Calculated properties

When a Cd_Hg center (site 2 of 2) in MgHg2ZnS4 (P3m1, No. 156) (25% Cd doping) is calculated with HSE, the computed max. energy gap near E_F is 1.489 eV and the computed energy of the lowest unoccupied state relative to the highest occupied state is 1.489 eV. We ran HSE on MgSc2GeO6 (R3) and found that its computed max. energy gap near E_F is 6.299 eV and its computed energy of the lowest unoccupied state relative to the highest occupied state is 6.299 eV. We ran HSE on a Hg_Cd center in stannite copper cadmium germanium selenide (1 out of 5) and found that its computed max. energy gap near E_F is 0.769 eV and its computed energy of the lowest unoccupied state relative to the highest occupied state is 0.769 eV. When undoped Cu2CdGeSe4 (α, stannite type, I-42m) is measured, the band gap is 1.29 eV. We ran GGA-PBEsol on a Li_Na center in NaMgLaTeO6 (P21/m, No. 11) (1 out of 4) and found that its computed max. energy gap near E_F is 2.793 eV and its computed energy of the lowest unoccupied state relative to the highest occupied state is 2.793 eV. We ran r2SCANh on Cs2Fe2TeI7 (P1) (close pair) (remark: not the ground state) and found that its computed max. energy gap near E_F is 1.357 eV, its computed energy of the lowest unoccupied state relative to the highest occupied state is 1.357 eV, its net spin magnetization integrated over the cell is 20 μB and its maximum local spin moment is 3.846 μB. We ran B1WC on Cu2HgGeS2Se2 (Fmm2) and found that its computed max. energy gap near E_F is 0.813 eV and its computed energy of the lowest unoccupied state relative to the highest occupied state is 0.813 eV. When a Se_O center in Be2BO3F (R-3c, No. 167) (1 out of 18) is calculated with PBEsol+D3(BJ), the computed max. energy gap near E_F is 4.841 eV and the computed energy of the lowest unoccupied state relative to the highest occupied state is 4.841 eV. When a neutral Na-on-Ag antisite in K2NaAg3C6N6 (P-31m) (36-atom cell) is calculated with GW (G₀W₀@PBEsol), the computed max. energy gap near E_F is 4.562 eV and the computed energy of the lowest unoccupied state relative to the highest occupied state is 4.562 eV. When a v_F[0] center (site 2 of 2) in SnI2O6F2 (P21, No. 4) (44-atom supercell) is calculated with HSE06+SOC, the computed max. energy gap near E_F is 2.136 eV, the computed energy of the lowest unoccupied state relative to the highest occupied state is 1.186 eV, the net spin magnetization integrated over the cell is 0.996 μB, the maximum local spin moment is 0.372 μB and the maximum on-site orbital magnetic moment (absolute value) is 0.002 μB. In experiments on undoped SnI2O6F2 (P21), the band gap is 4.08 eV. We ran HSE on Fe substituting for Mn in Mg5MnS6 (C2/m) (1 in 4) and found that its computed max. energy gap near E_F is 3.055 eV, its computed energy of the lowest unoccupied state relative to the highest occupied state is 3.055 eV, its net spin magnetization integrated over the cell is 19 μB and its maximum local spin moment is 4.568 μB. We ran r2SCAN-L on Ba2Pd4SbS7 (P1, No. 1) (intermediate pair configuration) and found that its computed max. energy gap near E_F is 0.206 eV and its computed energy of the lowest unoccupied state relative to the highest occupied state is 0.206 eV. When Rh substituting for Si (site 3 of 3) in HP2-SiS2 (P21/c) (1 in 12) is calculated with N12 (remark: doubtful), the computed max. energy gap near E_F is 1.002 eV. We ran HSE on Pt substituting for Ni in NiHgF6 (R-3) (1 in 4) and found that its computed max. energy gap near E_F is 2.257 eV and its computed energy of the lowest unoccupied state relative to the highest occupied state is 2.257 eV. We ran r2SCAN+rVV10 on BaMnAs2O8 (C2/m, No. 12) (remark: not the ground state) and found that its computed max. energy gap near E_F is 1.904 eV and its computed energy of the lowest unoccupied state relative to the highest occupied state is 1.904 eV. When a v_Be[0] center (next to 2 S and 2 Se) in Be2Zn3SSe4 (Cm, No. 8) (30-atom supercell) is calculated with r²SCAN (remark: doubtful: the moment doesn't fit the electron count, so bands are partly filled on this k-mesh), the computed max. energy gap near E_F is 2.849 eV and the computed energy of the lowest unoccupied state relative to the highest occupied state is 0.000 eV. We ran HSE on a Se_As center (next to 3 Al and 1 In) in InAl2As3 (Cmc21, No. 36) (16.7% Se doping) and found that its computed max. energy gap near E_F is 1.375 eV and its computed energy of the lowest unoccupied state relative to the highest occupied state is 0.000 eV. We ran HSE03 on Cs2MnF5 (P4/mmm) (remark: not the ground state; doubtful) and found that its computed max. energy gap near E_F is 3.017 eV. When an Al_B center (site 1 of 2) in beta-zinc tetraborate (1 out of 16) is calculated with HSE, the computed max. energy gap near E_F is 7.375 eV and the computed energy of the lowest unoccupied state relative to the highest occupied state is 7.375 eV. When a v_As[0] center (site 3 of 7) in In5Ga2As7 (R3m, No. 160) (42-atom supercell) is calculated with r2SCAN0 (remark: doubtful), the computed max. energy gap near E_F is 0.231 eV, the computed energy of the lowest unoccupied state relative to the highest occupied state is 0.000 eV, the net spin magnetization integrated over the cell is 0.500 μB and the maximum local spin moment is 0.086 μB. When stannite-type CuMn2InSe4 (I-42m, No. 121) is calculated with mBEEF, the computed max. energy gap near E_F is 1.287 eV and the computed energy of the lowest unoccupied state relative to the highest occupied state is 1.287 eV. When a Hg_Ag center in Ag2MnF5 (C2/c, No. 15) (1 out of 8) is calculated with LDA, the computed max. energy gap near E_F is 1.004 eV and the computed energy of the lowest unoccupied state relative to the highest occupied state is 1.004 eV. When a Rb_Cs center in Cs2HgF4 (I4/mmm, No. 139) (10% Rb doping) is calculated with HSE, the computed max. energy gap near E_F is 3.792 eV and the computed energy of the lowest unoccupied state relative to the highest occupied state is 3.792 eV. We ran PBE0 on InGa3Sb4 (Pmm2) and found that its computed max. energy gap near E_F is 1.092 eV and its computed energy of the lowest unoccupied state relative to the highest occupied state is 1.092 eV. As measured, Ga0.75In0.25Sb (alloy, F-43m) has a band gap of 0.5 eV (polycrystal, 300 K, electrical and optical). When a Hf_Bi center in dreyerite (bismuth vanadate) (1 out of 6) is calculated with HSE, the computed max. energy gap near E_F is 2.634 eV, the computed energy of the lowest unoccupied state relative to the highest occupied state is 0.452 eV, the net spin magnetization integrated over the cell is 1 μB and the maximum local spin moment is 0.423 μB.